Calculated properties

TiSe2 in #166 was studied in r²SCAN+rVV10 (remark: metallic, and in good metals electrons carry most of the heat), where its bulk over shear modulus equals 1.99, its longitudinal sound speed equals 3.39 km/s, its transverse sound speed equals 1.86 km/s, its mean sound speed equals 2.07 km/s, its Debye temperature equals 218 K and its minimum lattice thermal conductivity equals 0.49 W/(m K). When TiSe2 (hexagonal layered, charge density wave state, P-3m1) is measured, the Debye temperature is 209 K (ceramic, calorimetric, low-temperature heat capacity fit).
Within DFT (r2SCAN), Hf2MoRu in #123 is found to have a formation energy of -0.41 eV per atom.
Na3AuS2 in #167 was studied in r²SCAN shifted to the HSE06 gap, where its onset of direct absorption at 1 per μm equals 3.99 eV, its computed onset above band gap equals 0.54 eV, its onset of direct absorption at 10 per μm equals 4.31 eV, its direct absorption at 589 nm equals 0.00 per μm and its efficiency of an ideal solar cell 0.5 μm thick by direct absorption equals 0.0 %.
Li7N2At in #160 was studied in r²SCAN shifted to the HSE06 gap, where its refractive index at long wavelengths equals 2.20, its electronic permittivity equals 4.82, its refractive index at 589 nm equals 2.37, its birefringence at long wavelengths equals 0.032, its birefringence at 589 nm equals 0.036 and its onset of direct absorption at 1 per μm equals 2.51 eV.
La2ZnP in #63 was studied in r²SCAN+rVV10, where its formation energy equals -1.02 eV per atom.
Ca8AgN4 in #87 was studied in DFT (r2SCAN), where its volume equals 21.5 Å³ per atom.
Within hybrid DFT (HSE06), Ba2Mn2NpN6 in #166 is found to have a computed least direct gap of 0.51 eV.
Co2FeO4 in #74 was studied in r²SCAN+U shifted to the HSE06 gap, where its refractive index at long wavelengths equals 2.29, its electronic permittivity equals 5.24, its refractive index at 589 nm equals 2.41, its birefringence at long wavelengths equals 0.016, its birefringence at 589 nm equals 0.020 and its onset of direct absorption at 1 per μm equals 3.18 eV.
Within r²SCAN+rVV10, the 119Sn Mössbauer effect in K3Er3SnS8 in #166 is found to have an isomer shift against CaSnO3 or SnO2 (Sn) of 1.07 mm/s, a quadrupole splitting (Sn) of 0.07 mm/s, a field gradient Vzz (Sn) of -0.84 ×10²¹ V/m² and a field gradient's asymmetry (Sn) of 0.00.
Ca4LaS5 in #139 was studied in DFT (r2SCAN) (remark: metallic, and in good metals electrons carry most of the heat), where its bulk over shear modulus equals 1.52, its longitudinal sound speed equals 6.20 km/s, its transverse sound speed equals 3.67 km/s, its mean sound speed equals 4.07 km/s, its Debye temperature equals 421 K and its minimum lattice thermal conductivity equals 0.91 W/(m K).
Within DFT (r2SCAN), Zn3Sn in #2 is found to have a states at the Fermi level per eV per atom of its element (Zn 3d) of 0.007, a states at the Fermi level per eV per atom of its element (Sn 5s) of 0.048 and a states at the Fermi level per eV per atom of its element (Sn 5p) of 0.38.
Within DFT (r2SCAN), La4PtGa3 in Pmm2 is found to have a plasma frequency of 2.17 eV, a rms Fermi velocity of 2.36 ×10⁵ m/s, a resistivity times mean free path of 28.1 ×10⁻¹⁶ Ω m², a lowest plasma frequency of 1.64 eV, a highest plasma frequency of 2.41 eV and a resistivity times mean free path along best axis of 23.8 ×10⁻¹⁶ Ω m².
HgTiMoO6 in #143 was studied in DFT (r2SCAN), where its energy above hull equals 71 meV/atom, its cohesive energy equals 5.18 eV/atom, its density equals 6.52 g/cm³ and its formation energy with spin-orbit coupling equals -2.084 eV/atom.
CaLaAgAl in #216 was studied in DFT (r2SCAN), where its mean Bader charge (Ca) equals 1.33 e, its mean Bader charge (La) equals 1.22 e, its mean Bader charge (Ag) equals -1.18 e and its mean Bader charge (Al) equals -1.37 e.
Sr3Mg2Ga9 in #71 was studied in DFT (r2SCAN), where its mean Bader basin volume (Sr) equals 19.1 Å³, its mean Bader basin volume (Mg) equals 7.8 Å³ and its mean Bader basin volume (Ga) equals 25.5 Å³.
Within r²SCAN+rVV10, LaYGeS in #160 is found to have a quadrupole coupling size (S) of 3.14 MHz and a highest NQR line (S) of 1.57 MHz.
Sc2HfZr4Ti in #123 was studied in DFT (r2SCAN), where its net magnetic moment equals 0.00 μB per atom.
Within DFT (r2SCAN), Hf5Au3 in #123 is found to have a net magnetic moment of 0.00 μB per atom.
LaIrInGa4 in #123 was studied in DFT (r2SCAN), where its states at the Fermi level per eV per atom of its element (La 5d) equals 0.31, its states at the Fermi level per eV per atom of its element (La 4f) equals 0.12, its states at the Fermi level per eV per atom of its element (Ir 5d) equals 0.31, its states at the Fermi level per eV per atom of its element (In 5s) equals 0.023, its states at the Fermi level per eV per atom of its element (In 5p) equals 0.17 and its states at the Fermi level per eV per atom of its element (Ga 4s) equals 0.054.
Within DFT (r2SCAN), Ni3B in #63 is found to have an interband ε2 (0.5 eV) of 93, an interband ε2 (0.75 eV) of 65, an interband ε2 (1 eV) of 46, an interband ε2 (1.25 eV) of 32, an interband ε2 (1.5 eV) of 23 and an interband ε2 (2 eV) of 14.
Within DFT (r2SCAN), MoCrRh4 in Amm2 is found to have a states at the Fermi level per eV per atom of its element (Mo 4d) of 0.67, a states at the Fermi level per eV per atom of its element (Cr 3d) of 0.81 and a states at the Fermi level per eV per atom of its element (Rh 4d) of 0.86.
Within DFT (r2SCAN), MoNi4Pt4 in #139 is found to have a volume of 13.4 Å³ per atom.
Within r²SCAN+U, Ba4PuRu3O12 in #166 is found to have a mean Bader charge (Ba) of 1.62 e, a mean Bader charge (Pu) of 2.40 e, a mean Bader charge (Ru) of 1.72 e and a mean Bader charge (O) of -1.17 e.
La4PtIn12 in #229 was studied in DFT (r2SCAN), where its field gradient Vzz (La) equals 6.56 ×10²¹ V/m², its field gradient's asymmetry (La) equals 0.00, its quadrupole coupling size (La) equals 32.7 MHz, its highest NQR line (La) equals 7.00 MHz and its field gradient Vzz (Pt) equals 0.00 ×10²¹ V/m².
Na2InPuBr6 in #146 was studied in r²SCAN+U, where its energy above hull equals 18 meV/atom and its density equals 4.31 g/cm³.
LaAu3In in #63 was studied in DFT (r2SCAN), where its bulk modulus equals 83 GPa.
ZrVP in #62 was studied in DFT (r2SCAN), where its electrons per atom (filled shells, Zr 4d) equals 3.3, its band centre from the Fermi level (filled shells, Zr 4d) equals -2.71 eV, its electrons per atom (filled shells, V 3d) equals 4.0, its band centre from the Fermi level (filled shells, V 3d) equals -1.89 eV, its electrons per atom (filled shells, P 3p) equals 3.7 and its band centre from the Fermi level (filled shells, P 3p) equals -4.71 eV.
Within DFT (r2SCAN), Cs3Tm(PO4)2 in P-3m1 (remark: 4f levels left out) is found to have a computed band gap of 5.71 eV.
RbHIF7 in #2 was studied in r²SCAN shifted to the HSE06 gap, where its refractive index at long wavelengths equals 1.55, its electronic permittivity equals 2.41, its refractive index at 589 nm equals 1.57, its birefringence at long wavelengths equals 0.080, its birefringence at 589 nm equals 0.084 and its Abbe number equals 44.
Within r²SCAN+rVV10, RbMgInBr6 in #163 is found to have a nearest neighbours (Mg–Br) of 2.67 Å, a nearest neighbours (In–Br) of 2.69 Å and a nearest neighbours (Rb–Br) of 3.37 Å.
Within GW (G₀W₀@r²SCAN), Cs2KBiF6 in Fm-3m is found to have a computed least direct gap of 8.46 eV, a quasiparticle weight at valence top of 0.81, a quasiparticle weight at conduction bottom of 0.87, a computed band gap with spin-orbit coupling of 7.41 eV and a computed least direct gap with spin-orbit coupling of 7.41 eV.
Within DFT (r2SCAN), Cu3Sn in #63 is found to have a unscreened plasma energy of free electrons of 6.60 eV, a least unscreened plasma energy over polarisations of 6.07 eV, a lowest plasmon of 15.04 eV, a plasmonic quality −ε1/ε2 at 633 nm of 0.02, a sunlight absorbed by an opaque piece of 30 % and a daylight through a 10 nm film of 22 %.